{"formula": "rock-salt TiC", "sg": "Fm-3m", "case": "at 9 GPa", "xc": "DFT-PBE", "remark": "without LO-TO splitting", "highest Γ-point phonon frequency [cm⁻¹]": 547}
{"formula": "tin telluride", "case": "isolated sheet", "xc": "HSE06@PBE", "remark": "doubtful: the k-points may have missed a band edge, or a crossing of bands", "calculated direct gap E_g,dir [eV]": 0.906}
{"formula": "hexagonal C3N3Ru2Ta4", "sg": "P-62m, no. 189", "case": "-1.5% biaxial strain in the (10-10) plane", "xc": "DFT-PBE", "ΔE vs. the undeformed cell [meV/atom]": 10.18, "⟨σ_∥⟩ (tension positive) [GPa]": -10.56}
{"formula": "CoPtNi2", "sg": "P4mm", "xc": "EAM (force field)", "c44 [GPa]": 98.22, "VRH Poisson's ratio": 0.352, "polycrystalline longitudinal elastic wave velocity v_l [km/s]": 4.496, "polycrystalline transverse sound velocity [km/s]": 2.150, "Debye temperature from elastic constants [K]": 316.7}
{"formula": "rhombohedral ordered Mg0.5Hg0.5S", "sg": "R3m, no. 160", "xc": "DFT-r2SCAN", "volume [Å³/atom]": 24.3}
{"formula": "monoclinic Ge3O8Ti", "sg": "C2/m, no. 12", "xc": "DFT (LDA)", "remark": "doubtful: it includes the strain energy of another functional's geometry", "formation energy from the elements [eV/atom]": -2.35}
{"formula": "HgZn3S3Te", "sg": "Cm", "case": "-1.5% uniaxial strain along [001]", "xc": "Stillinger-Weber (force field)", "volume [Å³/atom]": 23.0}
{"formula": "cubic potassium hexachlorostannate", "case": "+1% uniaxial strain along [111]", "xc": "PET-OMat-S (machine-learned potential)", "volume [Å³/atom]": 30.1, "measured": "unstrained K2SnCl6 (Fm-3m): volume = 27.64 Å³/atom (diffraction)"}
{"formula": "rhombohedral GaInMgO4", "sg": "R3m, no. 160", "case": "-3% biaxial strain in the (0001) plane", "xc": "DFT-PBEsol", "a-axis lattice constant [Å]": 3.245, "lattice parameter c [Å]": 26.04, "calculated density [g/cc]": 5.723, "average nearest-neighbour interatomic distance [Å]": 1.966, "shortest In–neighbor distance in the first coordination shell [Å]": 2.172, "maximum first-shell bond length around indium [Å]": 2.184}
{"formula": "trigonal ordered Cd0.5Hg0.5Se", "sg": "P3m1, no. 156", "case": "-1.5% uniaxial strain along [1-100]", "xc": "DFT-PBE", "avg. transverse strain ε_T [%]": 0.530}
{"formula": "trigonal MnNa14NiO9", "sg": "P3, no. 143", "xc": "PBE+U", "max. atomic spin moment m_s [μ_B]": 4.510}
{"formula": "cubic ordered Ba0.5Sr0.5ZrO3", "sg": "Fm-3m, no. 225", "case": "-1.6% biaxial strain in the (001) plane", "xc": "PET-OMAD-S+D3(BJ) (machine-learned potential)", "ΔE vs. the undeformed cell [meV/atom]": 8.977, "⟨σ_∥⟩ (tension positive) [GPa]": -6.594}